GaZn₂Zr in #139, keeping the ZrGaAl₂ lattice by PET-OMAD-S (machine-learned potential) (remark: without LO-TO splitting) -> highest optical phonon frequency at Γ 237 cm-1
Ag2CdSiSeTe3 in Cm, -3.6% biaxial strain in the (100) plane, other dimensions held by r²SCAN -> strain-induced change in total energy 24.88 meV per atom, average of the two in-plane principal stresses (tension taken as positive) -3.744 GPa
As₂BiCa₄Cu₄Sb in #44 by PET-OMat-S (machine-learned potential) (remark: doubtful: the cell and its end members may not have kept one structure) -> alloy formation enthalpy from the P-6m2 parent compounds Ca₂Cu₂AsSb and Ca₂Cu₂AsBi -0.240 meV per atom
CuSn₂ in #225 by vdW-DF2 (remark: doubtful) -> density of states N(E) averaged over approximately EF ± 0.2 eV 0.646 states/eV per atom, mean magnitude of the group velocity on the Fermi surface 9.248 10⁵ m/s
Cr₈HfTa₃ in #115 by HSE06 (remark: without LO-TO splitting) -> highest optical phonon frequency at Γ 407 cm-1
Co₂IrRuSc₂ in #12 by PBEsol -> bulk elastic modulus 196 GPa
AlZn₃ in #166, -1.5% isotropic strain within the (0001) plane by LDA -> density of states N(E) averaged over approximately EF ± 0.2 eV 0.296 states/eV per atom
AlZrCN in R3m by MACE-MPA-0 (machine-learned potential) -> lowest zone-centre optic mode frequency (negative when imaginary) 160.2 cm-1
pyrochlore Lu2Ti2O7 in Fd-3m, at 1.5 GPa by r²SCAN -> lattice parameter along the a axis 9.976 Å, density 7.462 g/cm3, mean nearest-neighbour (NN) spacing 2.004 Å, minimum distance from O to its nearest neighbors 1.945 Å, largest O–ligand distance in the first coordination shell 2.160 Å, ΔV/V0 -0.699 % [lab value: Lu2Ti2O7 (Fd-3m) at ambient pressure: density 7290 kg/m³, or 7.29 g/cm³; Lu2Ti2O7 (cubic pyrochlore, Fd-3m) at ambient pressure: a = 10.024 Å (0 K, powder X-ray diffraction)]
Mn₃Pd in #221 by HISS -> net magnetic moment μ 3.01 μB/atom
As₂CsMg₄P in #123 by MACE-MPA-0 (machine-learned potential) -> atomic volume 26.9 Å³/atom
ScV2B6 in P6/mmm by PBEsol -> density of states N(E) averaged over approximately EF ± 0.2 eV 0.300 states/eV per atom, VRH shear modulus G 246.7 GPa, isotropic Young's modulus in the Voigt–Reuss–Hill (VRH) scheme 563.0 GPa, elastic constant C11 650.3 GPa, elastic constant C12 84.61 GPa, elastic constant C13 117.4 GPa
HfCuAl2 in P4/mmm by PET-OMat-S (machine-learned potential) -> lowest zone-centre optic mode frequency (negative when imaginary) 102.0 cm-1
ordered Ba₀.₂₅Ca₀.₇₅Se in #65 by SevenNet-l3i5+D3(BJ) (machine-learned potential) (remark: without LO-TO splitting) -> highest optical phonon frequency at Γ 221 cm-1
Ca₂IrLaSr in #123 by HSE06 -> theoretical E_gap 0.00 eV
GaAl3As2Sb2 in P3m1 by MS1 -> atomic volume 26.4 Å³/atom